V5NiO9F3 (space group Cm) was studied in r2SCAN, where its maximum site-projected spin moment equals 1.770 Bohr magnetons.
Na<sub>2</sub>AlBC<sub>2</sub> (space group P-6m2) (pressure: 2 GPa) was studied in RPBE, where its atomic volume equals 13 Å3/atom.
Within LDA, Ag3Zn3InSn (space group Pm) (remark: doubtful: it includes the strain energy of another functional's geometry) is found to have a ΔH<sub>f</sub> of 0.1 eV per atom.
ordered In<sub>0.5</sub>Ga<sub>0.5</sub>P (space group Pmn2<sub>1</sub>) was studied in MACE-MPA-0+D3(BJ) (machine-learned potential), where its atomic volume equals 23 Å3/atom.
Within LDA, fcc cobalt is found to have a net magnetization of 1.7 μ_B/atom. Experiment gives it a saturation moment per atom of 1.7 μB (fcc, bulk phase value).
Within MACE-MPA-0+D3(BJ) (machine-learned potential), ScInAl<sub>2</sub>O<sub>6</sub> (space group Cm) is found to have a B<sub>0</sub> of 157 GPa.
Within PBEsol, FePd<sub>3</sub>B<sub>4</sub> (space group Pm) is found to have a theoretical bandgap of 0.0 eV.
Within MACE-MPA-0 (machine-learned potential), Hf<sub>4</sub>CoIr<sub>3</sub>Sb<sub>4</sub> (space group P-43m) is found to have a B<sub>0</sub> of 162 GPa.
Within PBEsol+U, BaAl<sub>2</sub>TiO<sub>6</sub> (space group R32) is found to have an atomic volume of 11 Å3/atom.
Within PBE, ordered Si<sub>0.5</sub>Ge<sub>0.5</sub> (space group P-3m1) is found to have an elastic modulus C<sub>44</sub> of 43.37 GPa, a Poisson's ratio (Voigt–Reuss–Hill average) of 0.206, a Vickers hardness (empirical model) of 8.141 GPa, a longitudinal sound velocity v<sub>l</sub> (polycrystalline) of 6.185 km s⁻¹, a polycrystalline shear wave velocity of 3.762 km s⁻¹ and a θ<sub>D</sub> from the mean sound velocity of 441.9 K.
Within PBE, an isolated sheet of MoSSe (remark: doubtful) is found to have a VBM depth below vacuum of 6.0 eV.
Within PBEsol, OsS2 (space group Pa-3) (on the lattice of OsSe2) (remark: doubtful) is found to have a mean density of states in a window of roughly ±0.4 eV centred on E<sub>F</sub> of 0.118 states/eV per atom.
Within PET-MAD-S 1.6 (machine-learned potential), ScGaAl2N4 (space group Pm) (+2.25% uniaxial strain along [010], other dimensions held) is found to have a strain energy of 5.739 meV/atom and a uniaxial stress σ (positive in tension) of 6.914 GPa.
Within HSE06@PBE, Ba<sub>2</sub>BiTaO<sub>6</sub> (space group I4/m) is found to have a theoretical smallest valence-to-conduction band gap at the same k-point of 3.810 eV. When Ba2BiTaO6 (R-3) is measured, the band gap is 3.2 eV (film, 40 nm, optical absorption).
Within PBE, RbYS<sub>2</sub> (space group R-3m) is found to have an atomic volume of 28 Å3/atom. Experimentally, it has a volume of 26.95 Å³/atom (302 K, diffraction).
Within PET-OMat-S (machine-learned potential), RuNbO4 (space group Cmmm) is found to have an atomic volume of 12 Å3/atom.